SOGGA gives t-LaNbO4 (+3% [001] uniaxial strain) a volume of 13.9 Å3/atom. Experiment gives unstrained LaNbO4 (C2/c) a volume of 13.85 Å³/atom (diffraction). r2SCAN+rVV10 gives ilmenite NiTiO3 (ε = +4.5% along [1-100], all other strain components zero) (remark: not the ground state) a largest local spin magnetic moment μ_spin of 1.667 μB, a total energy per atom referenced to zero strain of 21.16 meV per atom and a uniaxial stress (tension positive) of 14.65 GPa. In the lab, unstrained NiTiO3 (R-3) shows an ordered moment of 2.25 μB (powder, for Ni, neutron diffraction). SCAN+rVV10 predicts that CaCdO2 [Pnma] has a hole effective mass m_h* harmonically averaged over directions of 1.420 mₑ. HSE06 predicts that Al3BN3Sb [#156] has a ΔH_f of -0.62 eV per atom. PBEsol gives GdLiO2 [#166] a net magnetic moment μ of 1.75 Bohr magnetons per atom. PET-OMAD-S (machine-learned potential) predicts that Sc2Hf3N4 [#164] has a volume of 12.5 Å3/atom. HISS gives CrGa2 [#191] a volume of 16.6 Å3/atom. r2SCAN gives chalcopyrite CuAlTe2 (+3% biaxial strain parallel to (100)) a total energy per atom referenced to zero strain of 10.87 meV per atom and an average in-plane stress (σ_xx + σ_yy)/2 (tensile > 0) of 2.056 GPa. PET-OMAD-S (machine-learned potential) predicts that Ga4AlAs5 [#82] has a bulk modulus B_0 of 64 GPa. LDA predicts that C54 RuAl2 has a volume of 13.4 Å3/atom. HSE06 gives FrAgF5 [C2/m] (-1% biaxial strain in the (010) plane) a volume of 19.2 Å3/atom. PET-OMat-S (machine-learned potential) gives TiAg [#51] (+2.4% biaxial strain parallel to (010)) a volume of 17.5 Å3/atom. Measurements on unstrained TiAg (P4/mmm) find a volume of 17.17 Å³/atom (diffraction).